First-principles data

formula	space group	case	functional	remark	calculated energy gap [eV]	observed
CoScZn	Imma, No. 74	+2% biaxial strain in the (100) plane	MS-B86bl	-	0.00	-
C₆H₈N₂	P2₁/c, No. 14	at 4.5 GPa	rVV10	-	2.12	-
FeSe₃U	Cmcm, No. 63	-	DFT-HSE06	-	0.00	-
Cd₅OTe₄	I-4m2, No. 119	-	r²SCANh	-	1.30	-
LaNiSi	I4₁md, No. 109	-	DFT-PBEsol	-	0.00	band gap = 0 eV (a metal, no gap)
MnNiZr₈	C2/m, No. 12	+1.5% uniaxial strain along [010], other dimensions held	DFT (LDA)	-	0.00	-
Al₂Fe₃Si	P-3m1, No. 164	-1% biaxial strain in the (0001) plane	r²SCAN+SOC	-	0.00	-
Ti5C6	Cmmm	on the lattice of Ti5B6	DFT-PBEsol	-	0.00	-
BaCuOS	Pmmm, No. 47	+1.5% uniaxial strain along [001], other dimensions held	DFT-HSE06	-	0.00	-
AlAuSi₂V₄	P-6m2, No. 187	-	DFT-r2SCAN	-	0.00	-
MoW₅	P4/mmm, No. 123	-	DFT-HSE06	-	0.00	-
GeMn₂Pd₃	P-3m1, No. 164	at 6 GPa	DFT-r2SCAN	-	0.00	-
C₁₈H₁₀F₆	P-1, No. 2	at 4 GPa	DFT-r2SCAN	-	1.20	-
YSe	Pm-3m	-	PBEsol+SOC	-	0.00	YSe (Fm-3m): band gap = 0 eV (a metal, no gap)
Br₆PtTa	C2/m, No. 12	-	DFT-HSE06	-	0.00	-
Se₃SrZr	Pnma, No. 62	+0.5% uniaxial strain along [001]	HSE12s	-	0.86	-
AsCa₂Cs₂P	P4mm, No. 99	-	B1WC	-	2.50	-
BrIN₂Pb₄	R-3m, No. 166	-	DFT-r2SCAN	-	0.00	-
BaCaP₂Zn	Cmc2₁, No. 36	-	DFT-PBEsol	-	0.50	-
TiMn2Fe5	I4/mmm	-	MS-PBEl	doubtful	0.00	-
BaLa₂O₂	I4/mmm, No. 139	+2% biaxial strain in the (110) plane	AM05	doubtful: it relaxed to a cell whose proportions differ from the given one's by over 8%	0.00	-
RbSe₂Yb	P6₃/mmc, No. 194	-	DFT-HSE06	4f levels left out	2.88	-
Mg₄SSe₄Sn₄Te₃	P1, No. 1	-	DFT-PBEsol	-	0.27	-
Al₈NbTi₃	Cm, No. 8	+1% uniaxial strain along [010]	BEEF-vdW	-	0.00	-
TaTi₄W₅	P4/mmm, No. 123	-	DFT-HSE06	-	0.00	-
Br₂La₂Si	R-3m, No. 166	-	DD-r²SCANH	-	0.90	-
As₃Be₄Cs	P4/mmm, No. 123	-1.5% uniaxial strain along [001]	B3PW91	-	1.62	-
AlMo₅	Cmmm, No. 65	-1.5% biaxial strain in the (010) plane	HSEsol	-	0.00	-
CrPt	Pmma, No. 51	-	DFT-r2SCAN	not the ground state; doubtful	0.00	-
Al₃As₃InSb	P1, No. 1	-	vdW-DF-cx	-	0.89	-
ScMn5	P6/mmm	on the lattice of ScCo5	DFT-r2SCAN	-	0.00	-
CrNi₃	Pmmm, No. 47	+1% biaxial strain in the (001) plane	DFT-PBEsol	-	0.00	-